DFT results

1. Fe2CoAl [F-43m], (110) surface, 6.0 Å film: optB88-vdW computed band gap 0.00 eV
2. GaAl2Te3 [C2/m], freestanding sheet, 1 layer: HISS computed band gap 2.62 eV
3. ScAg2Al3 [P6/mmm]: HSE computed band gap 0.00 eV
4. GdNbO4 [I41/a]: HSEsol computed band gap 5.43 eV; vs expt.: GdNbO4 (monoclinic fergusonite, C2/c): band gap = 4.93 eV (powder, UV-vis diffuse reflectance)
5. TaAl [I41/amd], (110) surface, 11.1 Å film: optB88-vdW computed band gap 0.00 eV; vs expt.: bulk TaAl (phase not stated): band gap = 0 eV (metallic, no gap)
6. LaNi2Zn5 [Immm], (010) surface, 10.8 Å film: HSE computed band gap 0.00 eV
7. Sc5CuSe8 [F-43m]: B1WC computed band gap 1.92 eV
8. ordered PtSe0.125S0.875 [P1]: HSE computed band gap 1.22 eV
9. SrCaSb(100) surface [I4/mmm], 7.2 Å film: HSE (remark: doubtful: a missing or small moment may come from starting with too little spin, or none) computed band gap 0.00 eV
10. Ti5Se4(101) surface [I4/m], 12.9 Å film: HSE computed band gap 0.00 eV
11. TiV5 [P2/m]: GGA-PBEsol computed band gap 0.00 eV
12. AuPd2InSn2(10-10) surface [P-3m1], 15.9 Å film: r²SCAN computed band gap 0.00 eV
13. Fe3Ni2 [Pmna]: HSE computed band gap 0.00 eV
14. RuNiSi, (001) surface slab, about 10 Å thick (on the ordered crystal's own axes), with Ir for the outermost Ni: HISS computed band gap 0.00 eV
15. Ag2In3 [C2/m], (100) surface, 13.5 Å film: r2SCAN+rVV10 computed band gap 0.00 eV
16. Fe2ZrSi2 [I4/mmm]: GGA-PBEsol computed band gap 0.00 eV